According to MS2, the (0001) surface of C40 TaSi2 [P6422] (10.9 Å film) has a work function of 4.22 eV. In the lab, TaSi2 (P6222) shows a work function of 4.71 eV (298 K).
At the HSE06@PBE level, HfZr2Si3O12 [P2] shows a calculated band gap of 6.55 eV.
According to r²SCAN, Ni_Ag in NaAgSc2Te2Se2 [P4/mmm] (substituted fraction x = 1/4) has a density of states within about 0.4 eV of the Fermi level of 0.228 states/eV per atom, a spin polarisation near the Fermi level of 7.45 %, a net spin moment of the cell of 1.835 μB and a largest spin moment on one atom of 1.197 μB.
According to DFT-LDA, a neutral Pt-on-Se antisite (next to 1 Pd and 2 Pt) in PtPdTe2Se2 [Pm] (24-atom cell, from the pure elements) (remark: doubtful: it includes the strain energy of another functional's geometry) has a defect formation energy of 1.20 eV.
At the r²SCAN level, a nanosheet of tantalum diselenide [P63/mmc] (3L) shows a density of states within about 0.2 eV of the Fermi level of 0.769 states/eV per atom.
According to HSE06@PBE, a nanosheet of Bi4Se5Te [C2/m] (1-layer) has a calculated band gap of 1.42 eV.
According to PBEsol+D3(BJ), SnSiO4 [Pmmm] has a calculated band gap of 1.39 eV.
At the SCAN level, the (010) surface of Ga3P2As [Imm2] (17.8 Å film) shows an electron affinity of 4.17 eV.
At the PET-OMat-S (machine-learned potential) level, Zn substituting for Al in zinc-blende AlAs [F-43m] (1 in 16) shows a substitution energy of 0.87 eV.
At the PET-OMat-S (machine-learned potential) level, a ScInN2(001) slab [I41/amd] (d_slab = 9.1 Å) shows a surface energy of 0.92 J/m².
According to LAK, CrMoN2 [P63/mmc] has a density of states within about 0.4 eV of the Fermi level of 0.654 states/eV per atom.
At the r²SCAN+SOC level, V_C (q = 0) (next to 6 Ti) in ZrTi2C3 [P-3m1] (24 atoms/cell) shows a density of states within about 0.4 eV of the Fermi level of 0.228 states/eV per atom.
At the DFT-LDA level, Sc3Al2InN6 [C2/m] (remark: doubtful) shows a hole mass (harmonic mean over directions) of 0.703 m_e.
At the DFT-LDA level, the (10-10) surface of InAlS3 [P63/mmc] (6.8 Å film) shows an ionization potential of 6.06 eV.
According to MACE-MPA-0+D3(BJ) (machine-learned potential), the (100) surface of tetragonal SrTiO3 [I4/mcm] (11.1 Å film) has a surface energy of 1.30 J/m².
At the GGA-PBE level, a PbSnS2(11-20) slab [R-3m] (d_slab = 8.4 Å) shows an electron affinity of 3.39 eV.
At the SevenNet-0 (machine-learned potential) level, V_Ga (q = 0) in CuAu-ordered InGaSb2 (32 atoms per supercell, pure elements as reference) shows a defect formation energy of 1.09 eV.
According to GGA-PBE, As_Si (site 1 of 5) in Co2Ni2Si7Ge [Fmm2] (substituted fraction x = 1/14) has a substitution energy of 0.84 eV.
At the r²SCAN level, Al4P3As [Pm] shows a lattice constant a of 6.405 Å, a lattice constant b of 3.896 Å and a lattice constant c of 6.750 Å.
At the PBE+D3(BJ) level, a nanosheet of MnZnPCl [R3m] (1-layer) (remark: not the ground state) shows a mean distance to the nearest neighbour of 2.357 Å, a height between the outermost atoms of 3.464 Å and a lattice constant a of 3.956 Å.
At the GGA-PBE level, MgH2MoO5 [P-1] shows a lattice constant a of 5.743 Å, a lattice constant b of 5.866 Å and a lattice constant c of 6.998 Å. In the lab, MgH2MoO5 (P-1) shows a = 5.662, b = 5.861, c = 6.869 Å (diffraction, on the paper's own axes).
At the PET-MAD-S 1.6+D3(BJ) (machine-learned potential) level, In5P3As2 [R3m] shows a bulk modulus of 63 GPa.
At the GGA-PBEsol level, Pt substituting for Co in ScCo2Si2 [I4/mmm] (1 in 10) shows a lattice constant a of 3.750 Å, a lattice constant c of 9.602 Å, a mean distance from the doped site to its 4 nearest neighbours of 2.350 Å and a change in volume per atom of 1.886 %.
At the GGA-PBEsol level, Se_Ga (q = 0) in a sheet of gallium selenide (36-site supercell, μ_Ga at the Ga-rich limit) shows a defect formation energy of 4.03 eV.
At the DFT-LDA level, Ba_i (q = 0) in BaPbTi2O6 [I4mm] (30 atoms per supercell, pure elements as reference) (remark: doubtful: it includes the strain energy of another functional's geometry) shows a defect formation energy of 5.36 eV.
According to PET-OMat-S (machine-learned potential), Nb4C5 [I4/m] has a bulk modulus of 235 GPa.
According to GGA-PBEsol, a Ti2NO(11-20) slab [R-3m] (d_slab = 6.0 Å) has a work function of 3.05 eV.
According to PBE+D3(BJ), Cd3SSe2 [P-3m1] (remark: doubtful) has a density of states within about 0.4 eV of the Fermi level of 0.135 states/eV per atom.
At the GGA-PBEsol level, Se_Cl (site 3 of 3) in Na4AgCl5 [C2/m] (substituted fraction x = 1/15) shows a net spin moment of the cell of 1 μB and a largest spin moment on one atom of 0.348 μB.
At the GGA-PBEsol level, a Pt2GeSi(010) slab [Pmc21] (d_slab = 12.0 Å) shows a mean distance to the nearest neighbour of 2.405 Å, a distance between the film's outermost nuclei of 10.54 Å and a shortest distance between two atoms of 2.328 Å.
According to PET-OMat-S (machine-learned potential), C_N (site 3 of 8) in Ga3V3N8 [Pm] (substituted fraction x = 1/16) has a substitution energy of 3.08 eV.
According to HSE, a ScCuS2(11-20) slab [P3m1] (d_slab = 5.6 Å) has a calculated smallest direct gap of 2.184 eV. When bulk ScCuS2 (P3m1) is measured, the smallest direct gap is 2.3 eV (optical absorption).